formula & symmetry & system & experiment & functional & remark & result \\
\hline
monoclinic Ag1 Ga1 O5 S1 & C2/c, #15 & - & - & PBEsol & without LO-TO splitting & top optical phonon 1068 cm⁻¹ \\
trigonal C3 Mo1 Nb1 Ta1 & P$\bar{3}$m1, #164 & - & - & HSE06 & - & energy of formation -0.42 eV per atom \\
rhombohedral Mg1 Se5 Sn4 & R$\bar{3}$m, #166 & - & - & HSE06 & - & volume 26.0 Å³ per atom \\
rhombohedral perovskite KNbO$_{3}$ & - & uniaxially strained by +1.5% along [1$\bar{1}$00] & - & vdW-DF2 & - & calculated smallest direct gap 2.975 eV \\
rhombohedral Al4 As3 In3 P4 & R3m, #160 & external pressure of 1 GPa & - & PET-OMat-S (machine-learned potential) & - & volume 23.9 Å³ per atom \\
orthorhombic Co1 Rh1 & Amm2, #38 & - & - & r2SCAN & doubtful & bulk modulus 232 GPa \\
IrPt3 & Pm-3m & on the lattice of IrRh3 & - & HSE06 & - & calculated band gap 0.00 eV \\
tetragonal As1 Mg4 P2 Rb1 & P4/mmm, #123 & uniaxially strained by +1.2% along [100] & - & PBEsol+D3(BJ) & - & volume 23.5 Å³ per atom \\
orthorhombic Mo1 Ta7 & Cmmm, #65 & -1.6% biaxial strain parallel to (010) & - & r2SCAN & - & longest distance from Mo to its first shell of neighbours 2.779 Å; strain normal to the (010) plane 1.829 % \\
trigonal Mo2 Nb4 Ta3 & P$\bar{3}$m1, #164 & - & - & HSE06 & - & energy of formation -0.04 eV per atom \\
cubic Pt3 Ta1 & Pm$\bar{3}$m, #221 & - & - & HSE06 & - & lowest optical phonon at the zone centre (negative if imaginary) 102.3 cm⁻¹ \\
TaNbCo4Al6 & I4/mmm & +1% biaxial strain in the (100) plane, other dimensions held & - & r2SCAN & - & lowest optical phonon at the zone centre (negative if imaginary) 115.5 cm⁻¹ \\
hexagonal C1 N1 Ta1 W1 & P$\bar{6}$m2, #187 & - & - & MS1 & - & energy of formation -0.41 eV per atom \\
cubic Cs2 F6 Na1 Zn1 & Fm$\bar{3}$m, #225 & - & - & r2SCAN & - & volume 16.5 Å³ per atom \\
Cs2SeBr6 & Fm-3m & - & - & PBEsol & without LO-TO splitting & top optical phonon 219 cm⁻¹ \\
V4SnO2Se & P-6m2 & - & - & MS2 & doubtful: it includes the strain energy of another functional's geometry & energy of formation -0.98 eV per atom \\
triclinic Br3 Cl3 Cs2 Zr1 & P1, #1 & - & - & r2SCAN & - & density 3.800 g/cm³; mean distance to the nearest neighbour 2.807 Å; lattice constant a 6.248 Å; lattice constant b 7.513 Å; lattice constant c 7.525 Å; mean distance from Cl to its nearest neighbour 2.470 Å \\
hexagonal Pb1 Si1 Sn2 & P$\bar{6}$m2, #187 & - & - & r2SCAN & - & density of states within about 0.2 eV of the Fermi level 0.157 states/eV per atom \\
TiNbGe & P-62m & - & - & r2SCAN & - & energy of formation -0.63 eV per atom \\
orthorhombic C2 N4 Nb1 Ta5 & Amm2, #38 & - & - & r2SCAN & - & resistivity at 300 K 31.1 μΩ cm \\
monoclinic ZrO$_{2}$ & P2$_{1}$/c, #14 & uniaxially strained by -2.4% along [010] & unstrained ZrO2 (monoclinic, P21/c): smallest direct gap = 5.3 eV (electron energy loss spectroscopy) & PBEsol0 & - & calculated smallest direct gap 6.143 eV \\
Ti4S5Te3 & P3m1 & on the lattice of Sn4S5Te3 & - & optB88-vdW & - & density of states within about 0.4 eV of the Fermi level 0.838 states/eV per atom \\
tetragonal Bi1 Cl2 Sr2 & I4/mmm, #139 & - & - & AM05 & - & density of states within about 0.2 eV of the Fermi level 0.245 states/eV per atom \\
trigonal As1 Ca1 Mg2 Sb1 & P3m1, #156 & - & - & PET-OMAD-S (machine-learned potential) & - & energy of formation -0.82 eV per atom \\
MgBe2ZnS4 & P-42m & +2% biaxial strain in the (001) plane & - & PBEsol & - & lowest optical phonon at the zone centre (negative if imaginary) 110.6 cm⁻¹ \\
cubic Ba2 Hf1 Mn1 O6 & Fm$\bar{3}$m, #225 & - & - & r2SCAN+rVV10 & not the ground state & net moment 0.30 μB per atom \\
trigonal Al5 As3 Ga1 N3 & P3m1, #156 & - & - & r2SCAN & - & density of states within about 0.4 eV of the Fermi level 0.072 states/eV per atom \\
tetragonal N5 Nb4 & I4/m, #87 & +0.8% biaxial strain parallel to (001) & - & r2SCAN & - & lowest optical phonon at the zone centre (negative if imaginary) 113.0 cm⁻¹ \\
cubic Al8 Cu1 Hg3 & Pm$\bar{3}$m, #221 & - & - & PBEsol & - & bulk modulus 80 GPa \\
cubic Cr1 Fe4 Ni1 & F$\bar{4}$3m, #216 & - & - & HSEsol & - & density of states within about 0.2 eV of the Fermi level 0.225 states/eV per atom; spin polarisation near the Fermi level 16.40 %; largest spin moment on one atom 3.687 μB \\
tetragonal Al2 Sr1 & I4$_{1}$/amd, #141 & - & - & PBEsol & - & volume 26.7 Å³ per atom \\
trigonal O6 Pb1 Ru1 Te1 & P312, #149 & -2% biaxial strain parallel to (0001) & - & HSE06 & - & strain normal to the (0001) plane 2.153 % \\